Calculated properties

Within SCAN, lanthanum hexaboride (LaB6) (No. 221) (+0.75% uniaxial strain along [001]) is found to have a volume of 10.2 Å3/atom. Experimentally, unstrained LaB6 (Pm-3m) has a volume of 10.26 Å³/atom (diffraction). ordered InP0.4As0.4Sb0.2 (No. 160) was studied in SevenNet-0 (machine-learned potential), where its volume equals 29.6 Å3/atom. Fe3Y (No. 166) (-2.4% biaxial strain in the (0001) plane) was studied in PBE, where its volume equals 14.6 Å3/atom. BaSrHf2O6 (P4/mmm) was studied in PBEsol, where its volume equals 14.2 Å3/atom. ordered Zr0.25Ti0.75NCl (No. 35) was studied in vdW-DF-cx, where its volume equals 17.5 Å3/atom. GeSi8C (Imm2) was studied in PET-OMAD-S (machine-learned potential), where its volume equals 18.0 Å3/atom. Within GFN1-xTB (tight binding), AlGa3As4 (P1) (Cm order with 42% unlike pairs) is found to have a volume of 23.4 Å3/atom. Within PW91, ordered Si0.5Ge0.25Sn0.25 (No. 25) (+3% uniaxial strain along [001]) is found to have a volume of 25.0 Å3/atom. Ge3SeTe2 (C2/m) (at 1 GPa) was studied in PBEsol, where its volume equals 23.8 Å3/atom. Within PET-OMAD-S+D3(BJ) (machine-learned potential), mercuric telluride (HgTe) (No. 154) is found to have a volume of 27.6 Å3/atom. Experimentally, HgTe (F-43m) has a volume of 34.01 Å³/atom (diffraction). Within PBE, VHf2CN2 (No. 71) (remark: doubtful) is found to have a volume of 11.1 Å3/atom. AuTe2I (Pmma) (-3% biaxial strain in the (001) plane) was studied in PBEsol, where its volume equals 29.1 Å3/atom. In the lab, unstrained AuTe2I (Pmma) shows a volume of 30.24 Å³/atom (diffraction). MoSnO4F2 (No. 47) (at 6 GPa) was studied in PET-MAD-S 1.6 (machine-learned potential), where its volume equals 14.6 Å3/atom. rhombohedral lanthanum gallate (No. 167) was studied in PBE, where its volume equals 12.3 Å3/atom. In experiments on LaGaO3 (R-3c), the volume is 11.91 Å³/atom (diffraction). ordered Y3In0.5Al0.5N4 (No. 12) was studied in PET-MAD-S 1.6 (machine-learned potential), where its volume equals 13.6 Å3/atom. Within PET-OMAD-S (machine-learned potential), ordered Cd0.8Zn0.2O (No. 166) (+1.6% biaxial strain in the (0001) plane) is found to have a volume of 12.5 Å3/atom. Within PBEsol, Al4MoTi (No. 38) (+1% biaxial strain in the (010) plane) is found to have a volume of 15.3 Å3/atom. Within PBE, WCrN2 (No. 164) (+2% uniaxial strain along [0001]) (remark: doubtful) is found to have a volume of 9.3 Å3/atom. Within r2SCAN, pre-perovskite PTO is found to have a volume of 14.7 Å3/atom. As measured, it has a volume of 14.65 Å³/atom (293 K, diffraction). PtTi2Ba4O10 (No. 64) (+2% uniaxial strain along [010]) was studied in PBEsol, where its volume equals 14.7 Å3/atom. Experimentally, unstrained PtTi2Ba4O10 (Cmce) has a volume of 14.81 Å³/atom (diffraction). Within LDA, YKS2 (No. 166) is found to have a volume of 24.0 Å3/atom. In experiments on it, the volume is 25.54 Å³/atom (293 K, diffraction). MoAlN2 (No. 164) (at 1.5 GPa) was studied in PBE, where its volume equals 9.3 Å3/atom. Within PBEsol, NiPt (P-6m2) is found to have a volume of 13.1 Å3/atom. rock-salt lead(II) telluride was studied in r2SCAN, where its volume equals 34.7 Å3/atom. In the lab, PbTe (Fm-3m) shows a volume of 33.73 Å³/atom (diffraction).